{"formula": "h-boron nitride", "sg": "#194", "xc": "rSCAN", "theoretical bandgap [eV]": 4.07, "observed": "band gap 6.4 eV (hexagonal, approximate)"}
{"formula": "tetragonal ZrOS", "sg": "P4/nmm", "xc": "HSE06@PBE", "theoretical bandgap [eV]": 1.88}
{"formula": "PbBaN₂C₂S₂Cl₂", "sg": "#6", "case": "-1.6% axial strain in the [010] direction", "xc": "HSE06@PBE", "theoretical bandgap [eV]": 3.82}
{"formula": "In2SeS", "sg": "Pm", "case": "-2.4% biaxial strain in the (001) plane", "xc": "HSE06@PBE", "theoretical bandgap [eV]": 1.62}
{"formula": "ordered WS₁.₅Te₀.₅", "sg": "#156", "xc": "PBEsol", "theoretical bandgap [eV]": 0.48}
{"formula": "SnNiAg₂", "sg": "#225", "xc": "r²SCAN+rVV10", "theoretical bandgap [eV]": 0.00}
{"formula": "sulvanite-type copper tantalum selenide", "xc": "HSE06", "theoretical bandgap [eV]": 2.55, "observed": "band gap 2.35 eV"}
{"formula": "thallium monoiodide", "sg": "#221", "case": "in the CsI lattice", "xc": "GW (G0W0@LDA)", "theoretical bandgap [eV]": 3.35, "observed": "unstrained TlI (Cmcm): band gap 2.8 eV"}
{"formula": "TiFeLa₂O₆", "sg": "#225", "xc": "HSE06", "theoretical bandgap [eV]": 0.00}
{"formula": "NiRuSi₂", "sg": "#4", "case": "biaxial ε∥ = +0.8%, (100) plane", "xc": "PBE", "theoretical bandgap [eV]": 0.00}
{"formula": "ordered Hf₀.₇₅Ti₀.₂₅O₂", "sg": "#71", "xc": "LAK", "theoretical bandgap [eV]": 3.34}
{"formula": "aluminium antimonide", "sg": "#205", "xc": "revTPSS", "theoretical bandgap [eV]": 0.16, "observed": "AlSb (F-43m): band gap 1.6 eV (300 K)"}
{"formula": "6H-zinc monosulfide", "sg": "#186", "case": "initially P63mc, polymorph 2", "xc": "r2SCAN", "theoretical bandgap [eV]": 2.59, "observed": "band gap 3.84 eV (6H)"}
{"formula": "FeCuSi2", "sg": "Pmn21", "xc": "PBEsol", "theoretical bandgap [eV]": 0.00}
{"formula": "MgO", "sg": "Fm-3m", "case": "+0.8% biaxial strain in the (001) plane", "xc": "HSE06@PBE", "theoretical bandgap [eV]": 6.38, "observed": "unstrained MgO (rock-salt, Fm-3m): band gap 7.8 eV (approximate)"}
{"formula": "GeSi3O8", "sg": "C2/m", "case": "+1% biaxial strain in the (100) plane", "xc": "HSE06@PBE", "theoretical bandgap [eV]": 5.33}
{"formula": "VNbTi₂N₄", "sg": "#160", "xc": "RPBE", "theoretical bandgap [eV]": 0.00}
{"formula": "ordered W₀.₅Mo₀.₅S₂", "sg": "#160", "case": "+2% axial strain in the [11-20] direction", "xc": "vdW-DF-C09", "theoretical bandgap [eV]": 0.69, "observed": "W0.5Mo0.5S2 (R3m): optical gap 1.87 eV (nanostructure, 1 layer, 295 K, reflectance contrast)"}
{"formula": "Al₃Ga₂InAs₆", "sg": "#6", "case": "strained +3% in shear between [010] and [001]", "xc": "HSE06@PBE", "theoretical bandgap [eV]": 1.44}
{"formula": "lanthanum dititanate pyrochlore", "case": "biaxial ε∥ = +2%, (001) plane", "xc": "HSE06", "theoretical bandgap [eV]": 4.25, "observed": "unstrained La2Ti2O7 (monoclinic perovskite, P21): band gap 3.8 eV"}
{"formula": "ordered Sc₀.₈In₀.₂N", "sg": "#166", "case": "biaxial ε∥ = +0.8%, (0001) plane", "xc": "r2SCAN", "theoretical bandgap [eV]": 0.89}
{"formula": "ordered Ga₀.₆Al₀.₄P", "sg": "#119", "case": "in the Ga₃Al₂As₅ lattice", "xc": "PBE0", "theoretical bandgap [eV]": 2.40}
{"formula": "lanthanum scandium oxide", "sg": "#62", "case": "in the LaLuO₃ lattice", "xc": "HSE03", "theoretical bandgap [eV]": 5.41, "observed": "unstrained LaScO3 (Pnma): band gap 6.0 eV (onset of optical conductivity)"}
{"formula": "vacancy-ordered double perovskite cesium titanium(IV) chloride", "case": "at p = 2 GPa", "xc": "r2SCAN", "theoretical bandgap [eV]": 2.54, "observed": "Cs2TiCl6 (Fm-3m): optical gap 2.54 eV (film, optical absorption onset)"}
{"formula": "scandium orthotantalate", "sg": "#36", "xc": "PBEsol", "theoretical bandgap [eV]": 3.45}
{"formula": "carbon", "sg": "#227", "xc": "GW (G0W0@PBE)", "theoretical bandgap [eV]": 5.49, "observed": "band gap 5.5 eV (diamond, 300 K)"}
{"formula": "ZrPtS2Se2", "case": "sheet", "xc": "HSE06@PBE", "theoretical bandgap [eV]": 1.25}
{"formula": "TaLu₂Ba", "sg": "#187", "xc": "rSCAN", "theoretical bandgap [eV]": 0.00}
{"formula": "TlAg₂Li", "sg": "#139", "xc": "PBE", "theoretical bandgap [eV]": 0.00}
{"formula": "ordered Si₀.₁₂₅Ge₀.₈₇₅", "sg": "#215", "case": "biaxial ε∥ = -2%, (110) plane", "xc": "GFN1-xTB (tight binding)", "theoretical bandgap [eV]": 0.00}
{"formula": "AgNi₄Zr", "sg": "#216", "case": "in the ZrNi₄Zn lattice", "xc": "PBEsol", "theoretical bandgap [eV]": 0.00}
{"formula": "ordered Hf₀.₅Zr₀.₅O₂", "sg": "#115", "case": "+1% biaxial strain in (110), no Poisson relaxation", "xc": "PBE0", "theoretical bandgap [eV]": 6.64}